Task: estimate the DFT-PBEsol result for a (101)-oriented Fe1 Mn1 surface (P4/mmm, no. 123) (4.0 Å thick film) (remark: doubtful).
Answer: vacuum work function 5.18 eV

Q: What does DFT-PBE give for the point defect Sn_Ge^{0} (next to 1 Si and 3 Sn) in ordered Sn0.5Ge0.25Si0.25 (P3m1, no. 156) (32-atom supercell)?
A: The DOS within ~0.4 eV of EF is 0.135 states/eV per atom.

Q: What does DFT-PBEsol give for the (010) surface of Ba2GeSi (Amm2) (10.0 Å film)?
A: The average nearest-neighbor distance ⟨dNN⟩ is 2.900 Å, the height difference between the highest and lowest nuclei in the film is 7.762 Å and the minimum nearest-neighbour distance is 2.487 Å.

Task: estimate the DFT-PBE result for HfW2TiO8 (P2/m).
Answer: computed energy gap 0.00 eV

Q: What does DFT-PBE give for Al2 Au2 Eu1 K1 (Cm, no. 8)?
A: The maximum local spin moment is 6.773 μB.

Task: estimate the PET-OMAD-S (machine-learned potential) result for CrB-type yttrium monosilicide.
Answer: volume per atom 21.0 Å^3/atom

Q: What does DFT-PBEsol give for ordered Cd0.5Zn0.5Se (P3m1, no. 156)?
A: The cell parameter a is 4.126 Å, the lattice parameter c is 6.838 Å, the calculated density is 5.530 g/cm³, the average nearest-neighbor distance ⟨dNN⟩ is 2.492 Å and the minimum nearest-neighbour distance is 2.439 Å.

Task: estimate the PET-OMat-S (machine-learned potential) result for a (100)-oriented Ge2 Nb1 Si2 Ti1 surface (C2, no. 5) (6.4 Å thick film).
Answer: surface energy σ 1.63 J m⁻²

Q: What does DFT-PBE give for a (11-20)-oriented Co1 Ni1 Pd1 surface (P3m1, no. 156) (6.6 Å thick film)?
A: The computed energy gap is 0.00 eV.

Task: estimate the HSE06@PBE result for a (010)-oriented ordered GeS0.5Te0.5 surface (Cm, no. 8) (8.1 Å thick film).
Answer: ionization potential (IP) 5.26 eV

Q: What does DFT-PBEsol give for a (010)-oriented Ir1 Si2 Ti1 surface (Pmc2_1, no. 26) (9.3 Å thick film)?
A: The surface energy σ is 1.84 J m⁻².

Task: estimate the DFT-PBEsol result for Li6AgZn (R-3m).
Answer: DOS within ~0.2 eV of EF 0.441 states/eV per atom, single-crystal elastic constant C11 44.40 GPa, single-crystal elastic constant C12 20.31 GPa, single-crystal elastic constant C13 13.88 GPa, single-crystal elastic constant C33 51.49 GPa and single-crystal elastic constant C44 5.96 GPa

Q: What does DFT (LDA) give for N substituting for O (6-fold site) in Sr2ZrSnO6 (I4/m) (16.7% N)?
A: The net spin magnetic moment per cell is 1 μB and the maximum local spin moment is 0.644 μB.

Q: What does WC give for the (110) surface of L10 NiFe (P4/mmm) (7.0 Å film) (remark: doubtful: it includes the strain energy of another functional's geometry)?
A: The surface energy σ is 2.76 J m⁻².

Task: estimate the PBEsol+D3(BJ) result for the point defect As_Se in Ga3 In1 S3 Se1 (P3m1, no. 156) (1 out of 4) (remark: doubtful).
Answer: net spin magnetic moment per cell 0.296 μB and maximum local spin moment 0.029 μB

Task: estimate the DFT (r2SCAN) result for rock salt tin antimonide (Fm-3m, no. 225).
Answer: DOS within ~0.4 eV of EF 0.412 states/eV per atom

Q: What does PBE+D3(BJ) give for As substituting for Te (site 1 of 4) in InGa3Te4 (P3m1) (25% As) (remark: doubtful)?
A: The net spin magnetic moment per cell is 0.097 μB and the maximum local spin moment is 0.024 μB.

Task: estimate the r2SCAN+rVV10 result for monoclinic zirconia.
Answer: computed min. direct gap 4.162 eV
In the lab, ZrO2 (P21/c) shows a smallest direct gap of 5.3 eV (monoclinic, electron energy loss spectroscopy).

Task: estimate the DFT-PBE result for the point defect Se_i^{0} in Cu3VSe4 (copper vanadium selenide) (P-43m, no. 215) (vs. pure elements, 32 atoms/cell) (remark: doubtful: it includes the strain energy of another functional's geometry).
Answer: E_form 2.38 eV

Q: What does DFT-PBE give for a (10-10)-oriented C2 Ta1 Zr1 surface (R-3m, no. 166) (5.6 Å thick film)?
A: The vacuum work function is 4.07 eV.

Task: estimate the DFT-PBE result for Co5 Fe1 Ga2 Ti4 (Amm2, no. 38).
Answer: calculated density 7.281 g/cm³, average nearest-neighbor distance ⟨dNN⟩ 2.457 Å, cell parameter a 7.610 Å, b 4.881 Å, lattice parameter c 8.368 Å and mean interatomic distance between iron and its 12 nearest neighbouring atoms 2.617 Å

Q: What does PBEsol+D3(BJ) give for a (0001) slab of Ti2O3 (titanium(III) oxide) (R-3c, no. 167) (6.9 Å thick film)?
A: The DOS within ~0.2 eV of EF is 1.184 states/eV per atom.

Q: What does DFT-PBEsol give for tetragonal Nb4N3?
A: The volume per atom is 11.6 Å^3/atom.

Q: What does DFT (r2SCAN) give for Ag1 P1 Te3 (C2/m, no. 12)?
A: The DOS within ~0.4 eV of EF is 0.177 states/eV per atom.